{"formula": "Ba2 Fe1 Nb1 O6", "sg": "P4/mmm, tetragonal", "xc": "GGA-PBE", "formation energy from the elements [eV atom⁻¹]": -2.5}
{"formula": "Al1 In1 Li2", "sg": "Fm3̄m, cubic", "case": "using the Li₂AgAl cell parameters", "xc": "GGA-PBE", "isotropic shear modulus μ (Hill approximation) [GPa]": 31.27, "isotropic Young's modulus in the Voigt–Reuss–Hill (VRH) scheme [GPa]": 80.39, "stiffness matrix element C11 [GPa]": 75.11, "stiffness matrix element C12 [GPa]": 56.14, "stiffness matrix element C44 [GPa]": 65.44, "ν_H": 0.285}
{"formula": "B1 SnC", "xc": "PET-OMat-S (machine-learned potential)", "remark": "without LO-TO splitting", "top zone-centre optical mode [cm-1]": 250}
{"formula": "Al1 Co2 Fe1", "sg": "Fm3̄m, cubic", "xc": "SevenNet-l3i5 (machine-learned potential)", "atomic volume [Å3/atom]": 12}
{"formula": "Cl1 Cs2 P1 Rb2", "sg": "R3̄m, rhombohedral", "xc": "GGA-PBE", "isotropic shear modulus μ (Hill approximation) [GPa]": 4.32, "isotropic Young's modulus in the Voigt–Reuss–Hill (VRH) scheme [GPa]": 10.99, "stiffness matrix element C11 [GPa]": 16.99, "stiffness matrix element C12 [GPa]": 6.80, "stiffness matrix element C13 [GPa]": 5.07, "stiffness matrix element C33 [GPa]": 9.18}
{"formula": "Re2 S3 Se1", "sg": "Cm, monoclinic", "xc": "LDA", "DOS within ~0.2 eV of E_F [states/eV per atom]": 0.261}
{"formula": "S4 Se4 W3 Zr1", "sg": "P6̄m2, hexagonal", "xc": "PBE+D3(BJ)", "DOS within ~0.4 eV of E_F [states/eV per atom]": 0.232}
{"formula": "Ni1 Pt1 Si2", "sg": "Pm, monoclinic", "case": "+4.5% [100]/[010] shear strain", "xc": "r²SCAN", "mean nearest-neighbour (NN) spacing [Å]": 2.319, "shortest bond length from Ni to its first coordination sphere [Å]": 2.278, "maximum first-shell Ni–neighbour separation r_max [Å]": 2.878}
{"formula": "Ag1 Al3 Ni1", "sg": "P3m1, trigonal", "case": "biaxial ε_∥ = +2.4%, (0001) plane", "xc": "LDA", "atomic volume [Å3/atom]": 15}
{"formula": "SrLaGaO4", "sg": "I4mm", "case": "+1.5% biaxial strain in the (110) plane, other dimensions held", "xc": "PBE+D3", "remark": "doubtful", "m_h* (harmonic average over directions) [m_0]": 2.609}
{"formula": "Li16 N8 O1 Sb2", "sg": "R3̄, rhombohedral", "xc": "GGA-PBE", "m_h* (harmonic average over directions) [m_0]": 0.831}
{"formula": "O6 Si2 Zr1", "sg": "C222, orthorhombic", "case": "at a pressure of 2 GPa", "xc": "LDA", "m_e* [m_0]": 0.58}
{"formula": "BaAl2ZrO6", "sg": "R32", "xc": "r²SCAN", "remark": "doubtful: it includes the strain energy of another functional's geometry", "formation energy from the elements [eV atom⁻¹]": -3.2}
{"formula": "C1 Si11", "sg": "Pm, monoclinic", "xc": "LDA", "DOS within ~0.4 eV of E_F [states/eV per atom]": 0.062}
{"formula": "CsCl-type CdAg", "xc": "LDA", "formation energy from the elements [eV atom⁻¹]": -0.1, "experimental value": "formation enthalpy = -10.9 kJ/mol (298 K)"}
{"formula": "Mn₂AlB₂ MAB phase", "xc": "GGA-PBE", "lattice constant a [Å]": 2.889, "lattice parameter b [Å]": 11.09, "lattice parameter c [Å]": 2.833, "volumetric mass density [g/cm³]": 5.799, "mean nearest-neighbour (NN) spacing [Å]": 2.006, "experimental value": "a = 2.919, b = 11.06, c = 2.901 Å (orthorhombic Fe2AlB2-type MAB phase, ceramic, XRD Rietveld refinement, on the paper's own axes)"}